Simulation summary

| Crystal | Symmetry | Case | Method | Remark | Result | experiment |
|---|---|---|---|---|---|---|
| clinopyroxene MgGeO$_{3}$ | C2/c, no. 15 | Sn replacing Ge (SnGe), 1 in every 8 substituted | HSE | - | calculated widest band gap in the vicinity of the Fermi level 4.305 eV; calculated energy of the lowest unoccupied state relative to the highest occupied state 4.305 eV | undoped MgGeO3 (Pbca): optical gap = 5.68 eV (polycrystal, 295 K, diffuse reflectance) |
| Zr2NbAu | P4/mmm | neutral Au-on-Nb antisite, 32-atom cell | BEEF-vdW | - | near-Fermi-level density of states (DOS, window half-width ≈ 0.4 eV) 1.063 states/eV per atom | - |
| hafnium vanadium boride (HfV$_{2}$B$_{6}$) | P6/mmm, no. 191 | (10$\bar{1}$0) face, film thickness 4.6 Å | GGA-PBEsol | - | vacuum work function 5.39 eV | - |
| Co$_{2}$Ag$_{3}$Al$_{3}$ intermetallic | Cm, no. 8 | (010) face, film thickness 5.7 Å | GGA-PBEsol | - | vacuum work function 4.29 eV | - |
| Rh2O3(II)-type Fe$_{2}$O$_{3}$ | - | P replacing O (PO) (site 1 of 2), 1 in every 24 substituted | r2SCAN+rVV10 | - | max. atomic spin moment m$_{s}$ 4.041 μB | - |
| zirconium nickel copper silicide (ZrNiCuSi$_{2}$) | I$\bar{4}$m2, no. 119 | Y replacing Zr (YZr), 1 in every 5 substituted | r2SCAN+rVV10 | - | energy of substitution -0.10 eV | - |
| strontium lanthanum iron oxide (Sr$_{3}$LaFe$_{4}$O$_{12}$) | Im$\bar{3}$m, no. 229 | neutral N in an interstitial position (N$_{i}$), calculated in a cell of 40 atoms | HSEsol | - | max. atomic spin moment m$_{s}$ 3.988 μB | - |
| zircon-type DyAsO$_{4}$ | - | (110) face, film thickness 5.0 Å | SOGGA | - | magnetic moment per atom 0.83 μB/atom | - |
| ScHfTaO6 | P42nm | (100) surface, 7.2 Å film | HSE | - | surface formation energy 1.26 J/m2 | - |
| AgCu$_{3}$ intermetallic | Imma, no. 74 | (001) face, film thickness 22.1 Å | HSE | - | vacuum work function 4.19 eV | - |
| lead cadmium sulfide (PbCd$_{3}$S$_{4}$) | Pm, no. 6 | neutral O in an interstitial position (O$_{i}$), 32-atom simulation cell, with respect to the elemental phases | SevenNet-0+D3(BJ) (machine-learned potential) | - | ΔE$_{f}$ -0.52 eV | - |
| NbZr$_{5}$BC$_{4}$ | C2/m, no. 12 | - | HSE | - | V/N 13.9 Å3/atom | - |
| Mn2CoGe | F-43m | - | MS-B86bl | doubtful: the run may have ended in a false, metastable or unconverged electronic or spin state | near-Fermi-level density of states (DOS, window half-width ≈ 0.4 eV) 0.851 states/eV per atom; spin polarisation near the Fermi level -46.20 %; max. atomic spin moment m$_{s}$ 3.585 μB | - |
| ZrPd$_{14}$In intermetallic | P4/mmm, no. 123 | neutral Zr-on-Pd antisite defect (ZrPd) (site 2 of 5), calculated in a cell of 32 atoms | r2SCAN+D3(BJ)-ATM | - | near-Fermi-level density of states (DOS, window half-width ≈ 0.4 eV) 0.797 states/eV per atom | - |
| silver tin germanide (Ag$_{14}$SnGe) | Amm2, no. 38 | neutral Ag-site vacancy (VAg) (site 4 of 7), calculated in a cell of 32 atoms | HSE | - | near-Fermi-level density of states (DOS, window half-width ≈ 0.4 eV) 0.250 states/eV per atom | - |
| Nb$_{2}$Ru$_{3}$Al intermetallic | P4/mmm, no. 123 | neutral Ru-site vacancy (VRu) (8-fold site), calculated in a cell of 24 atoms | rVV10 | - | near-Fermi-level density of states (DOS, window half-width ≈ 0.4 eV) 0.592 states/eV per atom | - |
| CaAl2Te4 | I422 | (100) surface, 8.0 Å film | PET-MAD-S 1.6 (machine-learned potential) | - | surface formation energy 0.12 J/m2 | - |
| 2H-NbSe$_{2}$ | - | - | rVV10 | doubtful: the cells may differ in a second way, such as a distortion that only some of them made, so their differences needn't come from the stated change | near-Fermi-level density of states (DOS, window half-width ≈ 0.4 eV) 0.757 states/eV per atom | - |
| Zn$_{2}$Hg$_{2}$SeTe$_{3}$ | P3m1, no. 156 | (11$\bar{2}$0) face, film thickness 8.7 Å | EV93 | - | ionization potential 5.00 eV | - |
| Ba$_{6}$Mg$_{2}$In intermetallic | Fmmm, no. 69 | neutral Ba-site vacancy (VBa) (next to 9 Ba, 2 In and 2 Mg), 27-atom simulation cell, with respect to the elemental phases | r2SCAN+SOC | doubtful: it includes the strain energy of another functional's geometry | ΔE$_{f}$ 1.55 eV | - |
| Co2FeSi | Pm-3m | - | PBEsol+SOC | - | near-Fermi-level density of states (DOS, window half-width ≈ 0.4 eV) 0.879 states/eV per atom; max. atomic spin moment m$_{s}$ 2.755 μB; largest absolute orbital contribution to an atom's magnetic moment 0.074 μB | Co2FeSi (L2_1 full Heusler, Fm-3m): ordered moment = 2.6 μB (for Fe, 300 K, XMCD at L2) |
| orthorhombic CuGeO$_{3}$ | - | - | PBEsol+DMFT | not the ground state | largest persistent d-electron local moment in the paramagnet 0.862 μB; maximum instantaneous local moment of a d shell 0.941 μB | - |
| Zn$_{2}$Hg$_{2}$S$_{3}$Se | Cm, no. 8 | (010) face, film thickness 8.0 Å | r²SCAN | - | ionization potential 6.08 eV | - |
| Na2Ti6O13 | C2/m | Pb substituting for Na, 1 in 4 | r2SCAN+rVV10 | - | energy of substitution 2.40 eV | - |